Computed values

compound	space group	case	method	remark	result	lab value
Ag5AlMg2	No. 123	-	DFT (LDA)	-	formation energy from the elements -0.2 eV per atom	-
Ba4SrZr5O15	R-3m	-	DFT-HSE06	-	calculated band-gap energy 4.7 eV	-
Se3TeZn4	No. 160	-	DFT-r2SCAN	-	formation energy from the elements -0.8 eV per atom	-
M'-type yttrium tantalate	-	-	DD-r2SCANH with spin-orbit coupling	-	DD-r²SCANH direct–fundamental gap difference E_g,dir − E_g 0.42 eV	-
(010) InNaS2 surface	No. 33	-	DFT-r2SCAN	-	γ_surf 0.5 J/m2	-
(110) Bi3GeSe6 surface	No. 36	-	r2SCAN+rVV10	-	E_vac − E_F 4.3 eV	-
GeSbSe3	P-31m	-	HSE06+D3	-	cell volume per atom 25 A^3/atom	-
Al2As4Ca3	No. 15	-	DFT-r2SCAN	-	lowest energy change on exchanging the positions of two dissimilar atoms 2.78 eV	-
O3TiTl2	No. 62	-	DFT-HSE06	-	formation energy from the elements -1.9 eV per atom	-
AgSSc3	No. 62	neutral vacancy on the Ag sublattice	DFT-r2SCAN	-	M_tot(with vacancy) − M_tot(pristine) 0.00 Bohr magnetons	-
perovskite dysprosium orthoferrite	-	-	r2SCANh	-	cell volume per atom 11 A^3/atom	volume 11.31 Å³/atom (293 K, diffraction)
Sr6GaN5	P63/mcm	-	DFT-HSE06	-	formation energy from the elements -0.6 eV per atom	-
Cl6NaU	No. 163	-	r2SCAN+rVV10	the magnetic order is undecided	total magnetic moment per atom 0.1 μB/atom	-
(201) B2Ni3Zn surface	No. 12	NM calculation	DFT-r2SCAN	-	E_vac − E_F 4.9 eV	-
Cl6LiMoRb2	No. 225	-	r2SCAN+U+rVV10	-	formation energy from the elements -1.9 eV per atom	-
dicalcium nitride	No. 166	-	rev-vdW-DF2	-	formation energy from the elements -0.9 eV per atom	-
(101) In6Se7 surface	No. 11	-	r2SCAN+rVV10	-	γ_surf 0.4 J/m2	-
Ca3Si2P4	P21/c	(10-1) surface	DD-RSH-CAM, as a correction to r2SCAN	-	electron affinity χ calculated with DD-RSH-CAM 2.84 eV; IP (DD-RSH-CAM, most stable surface) 4.48 eV	-
(11-20) AgAl2CuO4 surface	No. 187	-	DFT-r2SCAN	-	γ_surf 1.4 J/m2	-
B3Ba3BrO9Pb2	No. 20	-	an estimate of Ce³⁺'s light (r2SCAN+U ΔSCF and a learned potential's force constants)	-	Ce(III) luminescence Stokes shift (est.) 0.45 eV; predicted full width at half maximum of each of the two Ce³⁺ emission sub-bands at 300 K 265 meV	-
Pd12Sn3Ta	No. 123	-	RPBE	on (001)	areal double-layer capacitance C_dl from DFT-RPBE 17.7 μF/cm²; RPBE potential of zero charge U_PZC -0.51 V	-
As2NiZr2	No. 194	-	DFT-r2SCAN	-	formation energy from the elements -1.1 eV per atom	-
Nd2S3	Pnma	-	DFT-r2SCAN	-	density 5.35 g/cc; decomposition energy ΔE_d (compound minus competing phases) -54 meV per atom	density 5.46 g/cm³ (orthorhombic, 298 K)
palladium silicide	No. 139	-	DFT-r2SCAN	-	density 8.71 g/cc; decomposition energy ΔE_d (compound minus competing phases) 61 meV per atom; cohesive energy 4.91 eV per atom; electronic density of states at the Fermi level N(E_F) 0.36 per eV per atom	Pd2Si (P-62m): density 9.59 g/cm³
GeInTe	No. 166	-	rev-vdW-DF2	-	vacuum-level shift from one side of a freestanding layer to the other 0.00 eV	-
Ba7NiO48Ta16	No. 8	NM calculation	B3LYP	-	density 6.79 g/cc	-
Pd2Bi3Se	P-3m1	-	r2SCAN+rVV10	-	density 10.23 g/cc; decomposition energy ΔE_d (compound minus competing phases) 99 meV per atom; cohesive energy 3.44 eV per atom; electronic density of states at the Fermi level N(E_F) 0.41 per eV per atom	-
MoRu3P2	Pmn21	(112) surface	DFT-r2SCAN	-	γ_surf 2.2 J/m2	-
Bi2GeTe4	No. 166	-	the study of doping limits (r2SCAN+rVV10, against HSE06's band edges)	-	depth of the n-type pinning level below the bottom of the conduction band 0.59 eV; p-type Fermi level limit above E_v 0.39 eV; higher of the two doping limits, each measured into the gap from its band edge 0.59 eV	-
A15 Mo3Sn	Pm-3n	(211) surface	DFT-PBEsol	-	γ_surf 2.5 J/m2	-
SbSeZr	No. 71	-	r2SCAN+rVV10	-	bulk modulus 86 GPa	-
Hf3S6Sc	No. 12	-	r2SCAN+rVV10	-	shear modulus μ 56 GPa; modulus of elasticity 139 GPa	-